Simulation summary

* ZrMoN2 (P-6m2), -1.5% biaxial strain in the (0001) plane: PET-MAD-S 1.6 (machine-learned potential) atomic volume 10.8 Å3/atom
* wurtzite CdTe (P63mc, hexagonal), uniaxially strained by -0.5% along [1-100]: PBE0@PBE calculated minimum direct energy gap 2.228 eV; vs experimental value: CdTe (P63mc): band gap 1.47 eV (film, UV-Vis absorption)